Calculated properties

formula & space group & case & theory & remark & result & measured \\
\hline
Ru2GeSi & #31 & - & PET-OMat-S (machine-learned potential) & - & compression modulus 196 GPa & - \\
Ga2AlSb3 & #6 & +2% strain along [001], no Poisson relaxation & DFT (PBEsol) & - & calculated bandgap 0.17 eV & - \\
Ti3CN2 & #71 & +2.4% biaxial strain parallel to (010) & DFT (PBEsol) & - & DOS within ~0.2 eV of E_F 0.369 states/eV per atom; ΔE vs. the undeformed cell 21.29 meV per atom; mean in-plane stress (negative in compression) 14.19 GPa & - \\
Sc3C2I & #164 & - & DFT (PBE) & - & lowest optical phonon frequency at Γ (imaginary shown as negative) 65.14 cm-1 & - \\
SnSi3 & #160 & constrained to the GeSi3 lattice & SevenNet-0 (machine-learned potential) & - & compression modulus 114 GPa & - \\
Ca2WTeO8 & I-4 & -2% biaxial strain in the (100) plane & r2SCAN meta-GGA & - & calculated bandgap 3.58 eV & - \\
Ti2InC MAX phase & - & under an applied pressure of 12 GPa & LDA (VWN) & - & calculated bandgap 0.00 eV & Ti2InC (P63/mmc) at ambient pressure: band gap 0 eV (a metal, no gap) \\
Hf3Bi2S3 & #189 & - & DFT (PBE) & - & enthalpy of formation -0.79 eV/atom & - \\
HfNbO4 & #115 & - & SevenNet-0 (machine-learned potential) & - & compression modulus 152 GPa & - \\
Zr3TiO8 & #221 & - & r2SCAN+D3(BJ) & - & V/N 10.5 Å³ per atom & - \\
NiCuSn2 & #58 & - & DFT (PBE) & - & enthalpy of formation -0.13 eV/atom & - \\
C15 NaAu2 & - & - & DFT (PBEsol) & - & total DOS at the Fermi energy 0.237 states/eV per atom & - \\
Al2NI & P-6m2 & - & r2SCAN+rVV10 & - & enthalpy of formation -0.33 eV/atom & - \\
Ta2Si2CGe3 & #35 & - & DFT (PBE) & doubtful: the cell's symmetry or starting geometry may have kept it from a lower structure & DOS within ~0.4 eV of E_F 0.456 states/eV per atom & - \\
Zr4Nb2CN5 & #6 & +2% biaxial strain parallel to (100) & SevenNet-l3i5 (machine-learned potential) & - & ΔE vs. the undeformed cell 11.01 meV per atom; mean in-plane stress (negative in compression) 7.006 GPa & - \\
Al5P3As2 & #160 & - & DFT-LDA & - & CBM effective mass 0.31 m_e & - \\
TiSiO4 & #65 & - & revPBE & - & calculated minimum direct energy gap 1.164 eV & - \\
In2SeS & #164 & - & PBE+D3(BJ) & - & enthalpy of formation -0.53 eV/atom & - \\
Ge7C & #156 & - & PET-OMat-S (machine-learned potential) & without LO-TO splitting & highest Γ-point phonon frequency 575 cm-1 & - \\
AlBSb2 & #12 & - & PET-OMAD-S (machine-learned potential) & doubtful: it includes the strain energy of another functional's geometry & enthalpy of formation 0.27 eV/atom & - \\
CsCl-type YZn & - & - & DFT (PBEsol) & - & density ρ 5.867 g/cm^3; mean NN distance 3.050 Å; length of lattice vector a 3.521 Å; Zn-site bond length averaged over the 8 nearest neighbours 3.050 Å & a = 3.577 Å \\
PbZn4Se5 & #139 & under an applied pressure of 2 GPa & DFT (PBEsol) & - & length of lattice vector a 3.876 Å; lattice constant c 26.69 Å; density ρ 7.150 g/cm^3; mean NN distance 2.576 Å; shortest Se–neighbor distance in the first coordination shell 2.527 Å; longest Se–neighbour distance in the first coordination sphere 2.881 Å & - \\
IrCoNi2Si4 & Pm & - & DFT (PBE) & doubtful: it includes the strain energy of another functional's geometry & enthalpy of formation -0.54 eV/atom & - \\
TaSi5C6 & P3m1 & +1% biaxial strain in the (0001) plane & RPBE & - & DOS within ~0.4 eV of E_F 0.172 states/eV per atom & - \\
γ-Si3N4 & #227 & - & DFT (PBEsol) & - & V/N 8.3 Å³ per atom & Si3N4 (P63/m): volume 10.42 Å³/atom (diffraction) \\
Ga2Se2Te & - & freestanding sheet & revPBE & - & DOS within ~0.2 eV of E_F 0.255 states/eV per atom & - \\
HfZrSnS6 & #156 & -1% biaxial strain parallel to (0001) & PBE+D3(BJ) & - & calculated minimum direct energy gap 1.454 eV & - \\
Al7Te10 & R32 & +1% biaxial strain in the (10-10) plane & DFT (PBEsol) & doubtful: the k-points may have missed a band edge, or a crossing of bands & CBM effective mass 0.66 m_e & - \\
D022 MoAl3 & - & - & EAM (force field) & doubtful: it relaxed to a cell whose proportions differ from the given one's by over 8% & G_VRH 20.03 GPa; E_VRH 53.51 GPa; elastic tensor component C11 75.55 GPa; elastic tensor component C12 47.50 GPa; elastic tensor component C13 44.49 GPa; elastic tensor component C33 66.25 GPa & - \\
NbRh & #123 & - & PET-MAD-S 1.6 (machine-learned potential) & - & V/N 15.7 Å³ per atom & volume 15.38 Å³/atom (diffraction) \\
InPS4 & #82 & - & DFT-LDA & - & lowest optical phonon frequency at Γ (imaginary shown as negative) 84.33 cm-1 & - \\
CuVP2S6 & #5 & - & rev-vdW-DF2 & - & enthalpy of formation -0.48 eV/atom & - \\